Computed values

Q: What does PET-OMat-S (machine-learned potential) give for PtCoMoTi (F-43m) (remark: not the ground state)?
A: The mean atomic volume is 14.2 Å³ per atom.

Task: estimate the r2SCAN result for Cd5ZnTe6 (P31m) (+2% isotropic strain within the (0001) plane).
Answer: mean atomic volume 34.9 Å³ per atom

Q: What does r2SCAN give for PbSiGe2 (P-4m2)?
A: The mean atomic volume is 26.0 Å³ per atom.

Q: What does PET-OMat-S (machine-learned potential) give for WSnO5 (Amm2)?
A: The mean atomic volume is 14.6 Å³ per atom.

Task: estimate the PET-MAD-S 1.6 (machine-learned potential) result for Hf2S3O (P21) (-2.4% biaxial strain in the (100) plane).
Answer: mean atomic volume 18.3 Å³ per atom

Task: estimate the PBE result for Sn2Cs2Cl3Br3 (P4mm).
Answer: mean atomic volume 38.2 Å³ per atom

Task: estimate the PBE+U result for Bi2Mn3O8 (Cmce).
Answer: mean atomic volume 13.1 Å³ per atom

Q: What does PBE give for Pd2Ge (P63/mmc)?
A: The mean atomic volume is 15.3 Å³ per atom.

Task: estimate the PBEsol result for Al2BiLaO6 (P42/mcm) (at p = 4 GPa).
Answer: mean atomic volume 10.5 Å³ per atom

As measured, Si3N4 (P63/m) has a volume of 10.39 Å³/atom (200 K, diffraction).
Task: estimate the PBE+D3(BJ) result for beta-trisilicon tetranitride (P63/m) (initial structure: P63/m).
Answer: mean atomic volume 10.4 Å³ per atom

Task: estimate the r2SCAN+rVV10 result for 1T-chromium diselenide.
Answer: mean atomic volume 20.3 Å³ per atom

As measured, unstrained LuVO4 (I41/amd) has a volume of 12.80 Å³/atom (298 K, diffraction).
Q: What does PBE give for zircon-type LuVO4 (I41/amd) (+4.5% uniaxial strain along [001])?
A: The mean atomic volume is 13.3 Å³ per atom.

Q: What does PBE give for AlGa2InP4 (Pm) (under uniaxial strain of +1% in the [001] direction)?
A: The mean atomic volume is 22.3 Å³ per atom.

Q: What does rVV10 give for nickel hexathiohypodiphosphate (C2/m) (+0.75% isotropic strain within the (001) plane)?
A: The mean atomic volume is 19.1 Å³ per atom.

Q: What does PBEsol give for NbTiBa2O6 (P4/mmm)?
A: The mean atomic volume is 13.2 Å³ per atom.

Q: What does LDA give for GaIn4N5 (R3m)?
A: The mean atomic volume is 14.5 Å³ per atom.

Q: What does PBE give for AgNaClBr (R3m)?
A: The mean atomic volume is 24.9 Å³ per atom.

Q: What does PBE give for MoCrN2 (P-3m1) (-1.5% isotropic strain within the (0001) plane) (remark: doubtful)?
A: The mean atomic volume is 8.9 Å³ per atom.

When CdS (F-43m) is measured, the volume is 24.81 Å³/atom (diffraction).
Q: What does PBE give for zinc-blende cadmium monosulfide?
A: The mean atomic volume is 26.1 Å³ per atom.

Q: What does PBE+D3(BJ) give for W2O3Se3 (Cmm2) (at p = 0.5 GPa)?
A: The mean atomic volume is 24.4 Å³ per atom.

Task: estimate the PBE result for ScYSi2O7 (C2) (-1% isotropic strain within the (001) plane).
Answer: mean atomic volume 12.4 Å³ per atom

In experiments on AuGa2 (Fm-3m), the volume is 18.57 Å³/atom (diffraction).
Task: estimate the PBE result for AuGa2 (Fm-3m).
Answer: mean atomic volume 19.9 Å³ per atom

Q: What does PBEsol give for NaVO2 (R-3m) (remark: not the ground state)?
A: The mean atomic volume is 10.2 Å³ per atom.

Task: estimate the PBEsol result for Mn2SeTe (P-6m2) (under uniaxial strain of -1.2% in the [0001] direction).
Answer: mean atomic volume 19.4 Å³ per atom